Simulation summary

* trigonal SnS in P3m1, (0001) biaxial strain, ε = +1.5%: LDA theoretical direct gap Eg,dir 1.107 eV; vs experiment: unstrained SnS (alpha-SnS, orthorhombic Pnma): smallest direct gap 1.39 eV (single crystal, 27 K, spectroscopic ellipsometry)
* triclinic Ag4S3O3 in P1, (100) biaxial strain, ε = +2%: evGW0@r2SCAN (remark: doubtful) theoretical direct gap Eg,dir 0.539 eV
* tetragonal SrMgBeN2 in I4mm: PBEsol (remark: doubtful: the gap is so narrow that the bands may be crossed or inverted) theoretical direct gap Eg,dir 0.242 eV
* rhombohedral BeZnSe2 in R3m, uniaxial strain ε = +1% along [0001]: LC-ωPBE theoretical direct gap Eg,dir 8.096 eV
* hexagonal GeO in P6_3mc: HSE06 theoretical direct gap Eg,dir 2.921 eV
* orthorhombic BaPb3Se4 in Cmmm, at the lattice parameters of SrPb3Se4: HSE06 theoretical direct gap Eg,dir 1.174 eV
* Mg2Al2Se5 in P-3m1: HSEsol theoretical direct gap Eg,dir 2.133 eV
* rhombohedral ordered Hg0.4Zn0.6S0.4Te0.6 in R3m: HSE06 theoretical direct gap Eg,dir 0.181 eV
* cubic MgPbF6 in Fm-3m: DD-r2SCANH theoretical direct gap Eg,dir 9.166 eV
* Rb4AuBr3 in Cmmm: TASK theoretical direct gap Eg,dir 5.444 eV
* monoclinic AuAlS2 in C2/c, (001) biaxial strain, ε = -0.75%: HSE06 theoretical direct gap Eg,dir 2.063 eV
* monoclinic ordered InTe0.25Se0.5S0.25 in Cm, (100) biaxial strain, ε = -1.5%: rVV10 theoretical direct gap Eg,dir 0.252 eV
* BaSeBr in Immm: HSE06 theoretical direct gap Eg,dir 2.907 eV
* ScAlN2 in R3m, at 8 GPa: HSE06 theoretical direct gap Eg,dir 4.435 eV
* tetragonal ZnSnAs2 in I-42d, at the lattice parameters of ZnSnP2: PBE0 theoretical direct gap Eg,dir 1.867 eV; vs experiment: unstrained ZnSnAs2 (I-42d): band gap 0.59 eV (single crystal)
* AlB7N8 in P3m1, +0.5% biaxial strain in the (0001) plane: MGGAC theoretical direct gap Eg,dir 5.567 eV
* InAl2P2Sb in I-4m2, at 2 GPa: HSE06 theoretical direct gap Eg,dir 1.695 eV
* trigonal KSbS2 in P-3m1: PBEsol theoretical direct gap Eg,dir 1.247 eV; vs experiment: KSbS2 (C2/c): band gap 1.67 eV (polycrystal, 300 K, database entry flagged as not calculated)
* InPS3Se in P1: HISS theoretical direct gap Eg,dir 3.756 eV
* Cs2PbF2At2 in I4/mmm, at 1.5 GPa: HISS theoretical direct gap Eg,dir 3.913 eV
* tetragonal YScIn2N4 in I-4m2, +4.5% (001) biaxial strain, out-of-plane dimension fixed: TPSS theoretical direct gap Eg,dir 1.054 eV
* trigonal MgCd2S2Te in P3m1, at a pressure of 1.5 GPa: MS2 theoretical direct gap Eg,dir 0.466 eV
* tetragonal ordered AlP0.5As0.5 in I-42d: GW (G0W0@HSE06) theoretical direct gap Eg,dir 2.482 eV
* tetragonal YInGa2N4 in I-4, (001) biaxial strain, ε = -3.6%: PBEsol theoretical direct gap Eg,dir 1.654 eV
* monoclinic HfSnPt2Se8 in P2/m: vdW-DF-cx (remark: doubtful: the gap is so narrow that the bands may be crossed or inverted) theoretical direct gap Eg,dir 0.524 eV
* In5Ga2P5As2 in R3m, at 3 GPa: evGW0@r2SCAN theoretical direct gap Eg,dir 1.202 eV
* monoclinic ordered In0.5Ga0.5S0.5Te0.5 in Pm, +2% (001) biaxial strain, out-of-plane dimension fixed: DSH theoretical direct gap Eg,dir 1.793 eV
* VNIBr3 in P-1: mBEEF theoretical direct gap Eg,dir 1.201 eV
* monoclinic SnHfSi2O8 in P2/m: PBEsol theoretical direct gap Eg,dir 1.988 eV
* tetragonal ordered Ga0.5Al0.5N in P4/mmm, uniaxial strain ε = -1.5% along [100]: HSE06 theoretical direct gap Eg,dir 3.769 eV
* tetragonal ordered Cs1.5Rb0.5Te in P-4m2, at a pressure of 0.5 GPa: mBEEF theoretical direct gap Eg,dir 2.440 eV
* orthorhombic PbGeSi4 in Imm2: MN12-SX theoretical direct gap Eg,dir 0.496 eV